First-principles data

Crystal, Space group, Case, Method, Remark, Result, expt.
Cd6S3SeTe2, P3m1, -, Stillinger-Weber (force field), -, elastic constant C44 27.67 GPa, -
Hf3CN2, P2_1/m, "+2% biaxial strain in the (001) plane, other dimensions held", r2SCAN meta-GGA, -, mean distance to the nearest neighbour 2.278 Å; shortest distance from C to its first shell of neighbours 2.259 Å; longest distance from C to its first shell of neighbours 2.303 Å, -
MgScTe2I, I-4m2, -, DFT (PBEsol), -, hole mass (harmonic mean over directions) 0.923 m_e, -
InB3N3Sb, Pmm2, at 4 GPa, PBE+D3(BJ), -, lattice constant a 2.637 Å; lattice constant b 6.004 Å; lattice constant c 8.221 Å; density 3.967 g/cm³; mean distance to the nearest neighbour 1.590 Å; shortest distance from In to its first shell of neighbours 2.238 Å, -
matlockite-type PbFBr, -, on the lattice of PbFCl, DFT (PBEsol), -, mean electron mass 0.38 m_e, -
TiTaO4, Pmn2_1, -, LAK, -, net moment 0.07 μB/atom, -
orthorhombic ZnSiN2, Pna21, -, r2SCAN meta-GGA, -, mean electron mass 0.34 m_e, -
InGaAlN3, Cmc2_1, -, MACE-MPA-0 (machine-learned potential), -, lowest optical phonon at the zone centre (negative if imaginary) 84.06 cm⁻¹, -
Ga4Sn3Ge, I-42m, -, DFT-LDA, doubtful: it includes the strain energy of another functional's geometry, energy of formation 0.11 eV/atom, -
Cu3Al2S6, R3, -, SevenNet-l3i5 (machine-learned potential), -, shear modulus (Hill average) 17.64 GPa; Young's modulus (Hill average) 46.91 GPa; elastic constant C11 66.43 GPa; elastic constant C12 32.34 GPa; elastic constant C13 31.86 GPa; elastic constant C33 92.33 GPa, -
Zr4O7Te, Pmm2, -, MACE-MPA-0 (machine-learned potential), doubtful: it relaxed to a cell whose proportions differ from the given one's by over 8%; without LO-TO splitting, top optical phonon 620 cm-1, -
cubic perovskite BaMoO3, Pm-3m, +2% biaxial strain in the (110) plane, rev-vdW-DF2, -, calculated band gap 0.00 eV, -
zinc-blende CdSe, F-43m, -, r2SCAN+D4, -, volume 28.5 Å³/atom, CdSe (P63mc): volume = 28.05 Å³/atom (diffraction)
W3MoSe8, Pmm2, -1.5% biaxial strain in the (010) plane, GFN1-xTB (tight binding), -, calculated smallest direct gap 1.297 eV, -
BaSrHf2O6, P4/mmm, +1% uniaxial strain along [001], DFT (PBE), -, mean electron mass 0.49 m_e, -
ScZrCo4, F-43m, -, DFT (PBEsol), -, lattice constant a 6.766 Å; density 7.976 g/cm³; mean distance to the nearest neighbour 2.524 Å, -